{"compound": "SnZr₂CGe₂", "space_group": "I4̄m2", "system": "-1.5% (001) biaxial strain", "method": "PBEsol", "mean atomic volume [Å³/atom]": 23.1}
{"compound": "Ni2CuInSb", "space_group": "P3m1", "method": "MACE-MPA-0 (machine-learned potential)", "elastic stiffness c44 [GPa]": 40.52, "Voigt-Reuss-Hill Poisson ratio ν_VRH": 0.310, "longitudinal acoustic velocity (polycrystalline average) [km/s]": 4.381, "polycrystalline transverse sound velocity [km/s]": 2.301, "Debye temperature Θ_D from the average sound velocity [K]": 302.6}
{"compound": "KLaTiNbO6", "space_group": "F-43m", "system": "+1.6% uniaxial strain along [111], other dimensions held", "method": "PBEsol", "DOS within ~0.2 eV of E_F [states/eV per atom]": 0.216, "energy relative to the unstrained structure [meV/atom]": 1.772, "σ (uniaxial, tension positive) [GPa]": 3.316}
{"compound": "ordered In₀.₅GaAl₀.₅O₃", "space_group": "R3", "method": "r²SCAN", "orientationally averaged effective hole mass (harmonic average) [m_0]": 1.686}
{"compound": "tungsten(IV) sulfide", "system": "freestanding sheet, in-plane ε_xx = ε_yy = +1%", "method": "HSE06", "E_vac − E_VBM [eV]": 6.26}
{"compound": "Mn₃Co₂Ni", "space_group": "P4/mmm", "system": "-0.8% (001) biaxial strain", "method": "PET-OMat-S (machine-learned potential)", "energy relative to the unstrained structure [meV/atom]": 1.045, "mean in-plane normal stress in the tension-positive convention [GPa]": -1.751}
{"compound": "Zr₂Ti₂CoPt", "space_group": "C2/m", "system": "+2% (100) biaxial strain", "method": "PET-OMat-S (machine-learned potential)", "energy relative to the unstrained structure [meV/atom]": 8.382, "mean in-plane normal stress in the tension-positive convention [GPa]": 3.839}
{"compound": "WO3", "space_group": "P4/nmm", "system": "-3% biaxial strain in the (001) plane", "method": "r²SCAN", "remark": "without LO-TO splitting", "ω_max(Γ) [cm-1]": 1146}
{"compound": "NiTi", "space_group": "R3̄m", "method": "PBE", "DOS within ~0.2 eV of E_F [states/eV per atom]": 1.216, "Fermi-surface average of v_F [10⁵ m/s]": 2.505, "relative energy E_rel vs. the CsCl-type polymorph [meV/atom]": 241.4}
{"compound": "Ti₂CuZnSi₄", "space_group": "P4̄m2", "system": "+2.4% (110) biaxial strain", "method": "PET-OMAD-S (machine-learned potential)", "mean atomic volume [Å³/atom]": 14.0}
{"compound": "Mn2OTe", "space_group": "Pmm2", "method": "PBEsol", "Fermi-surface average of v_F [10⁵ m/s]": 3.109, "maximum atom-resolved spin moment [Bohr magnetons]": 3.516}
{"compound": "SrHgPBr", "space_group": "Pmm2", "method": "PBE+D3(BJ)", "mean atomic volume [Å³/atom]": 29.3}
{"compound": "PtNi₃Ge₄", "space_group": "Pm", "method": "PBE", "DOS within ~0.2 eV of E_F [states/eV per atom]": 0.314}
{"compound": "Cd3SSe2", "space_group": "R3", "system": "+3% biaxial strain in the (0001) plane, other dimensions held", "method": "PBE+D3(BJ)", "orientationally averaged effective hole mass (harmonic average) [m_0]": 0.194}
{"compound": "Sn7Ge", "space_group": "P-43m", "system": "+1.5% biaxial strain in the (110) plane, other dimensions held", "method": "PBE", "mean nearest-neighbour distance [Å]": 2.816, "smallest first-neighbour distance of tin [Å]": 2.765, "maximum distance from Sn to its first-shell neighbors [Å]": 2.902}
{"compound": "NaCl-type caesium fluoride", "method": "PBEsol", "remark": "without LO-TO splitting", "ω_max(Γ) [cm-1]": 119, "measured": "CsF (Fm-3m): highest zone-centre phonon 127 cm⁻¹ (film, far-infrared transmission)"}